According to PET-OMat-S (machine-learned potential), monoclinic PdNi₆ in C2/m, #12 (remark: without LO-TO splitting) has a maximum zone-center phonon frequency (no LO-TO splitting) of 276 cm^-1.
According to PET-OMat-S (machine-learned potential), tetragonal Nb₂TaN₃ in I4/mmm, #139 has a volume of 11 Å³/atom.
According to r²SCAN, cubic MoCr₄Ga in F-43m, #216 has a DOS near EF (about ±0.2 eV) of 0.563 states/eV per atom, a Voigt–Reuss–Hill shear modulus of 102.8 GPa, a Young's modulus (Voigt–Reuss–Hill average) of 270.0 GPa, an elastic constant C11 of 360.1 GPa, an elastic constant C12 of 179.7 GPa and an elastic constant C44 of 112.3 GPa.
According to MS-PBEl, monoclinic HfTaNb₂O₈ in C2/m, #12 has a calculated VBM–CBM gap of 0.0 eV.
According to LDA, rhombohedral Ni₅Cu₃ in R-3m, #166 has a DOS near EF (about ±0.2 eV) of 1.270 states/eV per atom and a maximum spin magnetic moment on a single atom of 0.330 Bohr magnetons.
When unstrained CrB2 (P6/mmm) is measured, the volume is 7.82 Å³/atom (diffraction). At the r²SCAN level, AlB2-type CrB₂ ((0001)-plane biaxial strain: -1.5%) (remark: doubtful) shows a volume of 8 Å³/atom.
At the r²SCAN level, orthorhombic Nb₂PtPd₃ in Pmm2, #25 ((100)-plane biaxial strain: -0.75%) shows a cell length a of 2.846 Å, a unit cell dimension b of 3.909 Å, a c lattice constant of 8.382 Å, a theoretical density of 12.47 g/cm^3, an average nearest-neighbour interatomic distance of 2.774 Å and a minimum first-shell distance around Pt of 2.780 Å.
According to r²SCAN, trigonal KCoAu₃C₆N₆ in P312, #149 (remark: doubtful: the run may have ended in a false, metastable or unconverged electronic or spin state) has a formation energy per atom of 0.1 eV atom⁻¹.